Co$_5$FeGe$_3$ in No. 193 by r²SCAN => largest atomic moment 2.84 μB, magnetisation 0.50 T, size of the spin polarisation at Fermi level 36 %, lead of parallel spins over the best other order -21 meV per magnetic atom
ScFe4Zn in P63mc by r²SCAN => largest atomic moment 2.60 μB, magnetisation 1.28 T, size of the spin polarisation at Fermi level 51 %, lead of parallel spins over the best other order 8 meV per magnetic atom
gallium iron oxide in No. 148 by r2SCAN+U+rVV10 => largest atomic moment 3.96 μB, magnetisation 0.00 T, lead of parallel spins over the best other order -15 meV per magnetic atom; vs experimental value: FeGaO3 (Pc2_1n, Pna21): ordered moment = 3.9 μB (for Fe, Fe1 site); FeGaO3 (orthorhombic Pc2_1n, Pna21): saturation moment per atom = 0.09 μB (ceramic, 5 K, vibrating sample magnetometry)
MoO$_7$V$_2$ in No. 2 by r2SCAN+U (remark: the magnetic order is undecided) => largest atomic moment 0.89 μB, magnetisation 0.19 T, size of the spin polarisation at Fermi level 100 %
CoFe$_3$Y$_2$ in No. 166 by r²SCAN => largest atomic moment 2.68 μB, magnetisation 0.81 T, size of the spin polarisation at Fermi level 16 %, lead of parallel spins over the best other order 149 meV per magnetic atom
B$_2$CaMnO$_6$ in No. 148 by r²SCAN => largest atomic moment 2.54 μB, magnetisation 0.00 T, lead of parallel spins over the best other order -1 meV per magnetic atom
Cu$_2$O$_4$Th in No. 88 by r2SCAN+U => largest atomic moment 0.65 μB, magnetisation 0.00 T, lead of parallel spins over the best other order -8 meV per magnetic atom
Co$_2$CuNi$_2$ in No. 160 by r²SCAN (remark: the magnetic order is undecided) => largest atomic moment 1.99 μB, magnetisation 1.09 T, size of the spin polarisation at Fermi level 69 %, lead of parallel spins over the best other order 0.4 meV per magnetic atom
vanadium(II) sulfide in No. 63 by r²SCAN => largest atomic moment 2.29 μB, magnetisation 0.00 T, lead of parallel spins over the best other order -290 meV per magnetic atom
2H-niobium(IV) telluride by r2SCAN+rVV10 (remark: the magnetic order is undecided) => largest atomic moment 0.59 μB, magnetisation 0.00 T, size of the spin polarisation at Fermi level 0.00 %, lead of parallel spins over the best other order -1 meV per magnetic atom
C$_6$Cs$_2$Ni$_2$O$_{15}$ in No. 163 by r2SCAN+U => largest atomic moment 1.74 μB, magnetisation 0.00 T, lead of parallel spins over the best other order -8.4 meV per magnetic atom
Ce$_2$O$_{42}$Ta$_5$Tc$_2$Y$_{15}$ in No. 1 by r²SCAN (remark: the magnetic order is undecided) => largest atomic moment 2.30 μB, magnetisation 0.11 T, size of the spin polarisation at Fermi level 100 %
Y4MnFe7O20 in P2 by r2SCAN+U (remark: the magnetic order is undecided) => largest atomic moment 3.75 μB, magnetisation 0.03 T, size of the spin polarisation at Fermi level 8 %, lead of parallel spins over the best other order -66 meV per magnetic atom
Ni$_9$O$_{10}$Zn in No. 2 by HSE => largest atomic moment 1.69 μB, magnetisation 0.13 T, lead of parallel spins over the best other order -94 meV per magnetic atom
Ag$_3$Cu$_{10}$Ni$_{14}$ in No. 164 by r²SCAN (remark: the magnetic order is undecided) => largest atomic moment 0.53 μB, magnetisation 0.23 T, size of the spin polarisation at Fermi level 50 %, lead of parallel spins over the best other order -1 meV per magnetic atom
FeGe$_3$Ni$_5$ in No. 193 by r²SCAN => largest atomic moment 2.85 μB, magnetisation 0.31 T, size of the spin polarisation at Fermi level 22 %, lead of parallel spins over the best other order 5 meV per magnetic atom